Calculated properties

When unstrained ZnSnAs2 (I-42d) is measured, the volume is 25.04 Å³/atom (diffraction). When chalcopyrite ZnSnAs2 (I-42d) (+0.75% biaxial strain in the (001) plane) is calculated with PBEsol, the cell volume per atom is 25.2 Å³ per atom.

We ran B1WC on magnesium mercury zinc sulfide (Mg$_2$Hg$_3$ZnS$_6$) (P3m1, no. 156) and found that its cell volume per atom is 23.2 Å³ per atom.

When ordered GaTe$_{0.25}$Se$_{0.75}$ (Cm, no. 8) (under uniaxial strain of +1.6% in the [010] direction) is calculated with rev-vdW-DF2, the cell volume per atom is 26.8 Å³ per atom.

When chromium cobalt germanide (CrCo$_2$Ge) (P4/mmm, no. 123) (under 6 GPa) is calculated with r2SCAN, the cell volume per atom is 11.3 Å³ per atom.

When intermetallic Ti$_2$MoCo$_6$Ni$_3$ (R3m, no. 160) is calculated with EAM (force field), the cell volume per atom is 12.4 Å³ per atom.

We ran PET-OMat-S (machine-learned potential) on zirconium niobium boride (Zr$_2$NbB$_4$) (Immm, no. 71) and found that its cell volume per atom is 11.6 Å³ per atom.

When vanadium gallium sulfide (V$_2$GaS$_4$) (I4$_1$/amd, no. 141) (under uniaxial strain of +2% in the [110] direction) is calculated with PET-OMat-S (machine-learned potential), the cell volume per atom is 18.7 Å³ per atom.

We ran LAK on intermetallic YAu$_2$InAl (P4/nmm, no. 129) and found that its cell volume per atom is 22.2 Å³ per atom.

When vanadium nickel germanide (VNi$_7$Ge$_2$) (I4/mmm, no. 139) is calculated with PBEsol, the cell volume per atom is 12.1 Å³ per atom.

We ran PET-OMAD-S (machine-learned potential) on LuAuO2 (R-3m) and found that its cell volume per atom is 15.3 Å³ per atom.

We ran r2SCAN+rVV10 on Sn$_2$Hf$_3$S$_3$Se$_7$ (P3m1, no. 156) and found that its cell volume per atom is 24.9 Å³ per atom.

When chromium cobalt nickel boride (Cr$_4$CoNiB$_4$) (Pmmm, no. 47) (ε$_{biax}$ = +2% in the (100) plane) is calculated with MACE-MPA-0 (machine-learned potential), the cell volume per atom is 8.9 Å³ per atom.

We ran PET-OMat-S (machine-learned potential) on intermetallic Sc$_5$Fe$_4$Cu (P4/mmm, no. 123) and found that its cell volume per atom is 15.6 Å³ per atom.

When Cs (Im-3m) is measured, the volume is 111.66 Å³/atom (78 K, diffraction). We ran MACE-MPA-0 (machine-learned potential) on bcc caesium and found that its cell volume per atom is 138.7 Å³ per atom.

When intermetallic Ni$_3$Fe$_2$Co$_2$ (Imm2, no. 44) is calculated with MEAM (force field), the cell volume per atom is 11.3 Å³ per atom.

When silver bismuth selenide (Ag$_3$BiSe$_4$) (I$\bar{4}$2m, no. 121) is calculated with PET-OMat-S (machine-learned potential), the cell volume per atom is 29.2 Å³ per atom.

We ran PET-MAD-S 1.6 (machine-learned potential) on Co$_2$Y$_2$LaB$_2$O$_3$ (I4/mmm, no. 139) and found that its cell volume per atom is 12.5 Å³ per atom.

Experiment gives unstrained C4H16B5NO11 (P1) a volume of 9.50 Å³/atom (120 K, diffraction). When C$_4$H$_{16}$B$_5$NO$_{11}$ (P1, no. 1) (ε$_{biax}$ = +0.75% in the (001) plane) is calculated with HSE06+D3, the cell volume per atom is 9.3 Å³ per atom.

We ran AM05 on silver aluminum telluride (AgAl$_2$Te$_4$) (P$\bar{4}$2m, no. 111) and found that its cell volume per atom is 31.2 Å³ per atom.

We ran PET-OMat-S (machine-learned potential) on Sn$_2$Si$_4$GeC (Pm, no. 6) and found that its cell volume per atom is 21.3 Å³ per atom.

When barium strontium zirconium oxide (BaSrZr$_2$O$_6$) (Imm2, no. 44) (under uniaxial strain of +1% in the [100] direction) is calculated with r2SCAN, the cell volume per atom is 14.5 Å³ per atom.

When Ni3CoPt4 (C2/m) is calculated with PBEsol, the cell volume per atom is 12.9 Å³ per atom.

When titanium arsenide (Ti$_2$As) (Pnma, no. 62) is calculated with PBEsol, the cell volume per atom is 15.5 Å³ per atom.

We ran SOGGA on lead mercury zinc telluride (PbHg$_2$ZnTe$_4$) (R3m, no. 160) and found that its cell volume per atom is 34.8 Å³ per atom.

In the lab, Zn2In2S5 (R3m) shows a volume of 22.00 Å³/atom (diffraction). When zinc indium sulfide (Zn$_2$In$_2$S$_5$) (R3m, no. 160) is calculated with HSE06+D3, the cell volume per atom is 21.8 Å³ per atom.

Experiment gives As (Cmce) a volume of 22.43 Å³/atom (diffraction). We ran rev-vdW-DF2 on As (arsenic) (R$\bar{3}$m, no. 166) and found that its cell volume per atom is 23.5 Å³ per atom.

When AlGa$_3$N$_2$As$_2$ (Pm, no. 6) (ε$_{biax}$ = -1% in the (001) plane) is calculated with r2SCAN, the cell volume per atom is 16.0 Å³ per atom.

When K2HfClBr5 (I4mm) is calculated with PBEsol, the cell volume per atom is 31.5 Å³ per atom.

We ran PBEsol on intermetallic RhCo$_3$Ni$_2$ (Amm2, no. 38) (ε$_{biax}$ = -2.4% in the (001) plane) and found that its cell volume per atom is 10.7 Å³ per atom.

We ran HSE06 on copper zirconium phosphide (CuZrP$_2$) (P4/nmm, no. 129) (under 1.5 GPa) and found that its cell volume per atom is 14.8 Å³ per atom.

As measured, unstrained MnBa2P2O8 (P21/c) has a volume of 14.89 Å³/atom (diffraction). When MnBa$_2$P$_2$O$_8$ (C2/m, no. 12) (ε$_{biax}$ = +1.6% in the (001) plane) is calculated with PBEsol, the cell volume per atom is 16.5 Å³ per atom.

We ran LDA on B$_4$PAsSb$_2$ (Amm2, no. 38) (under 1 GPa) and found that its cell volume per atom is 14.9 Å³ per atom.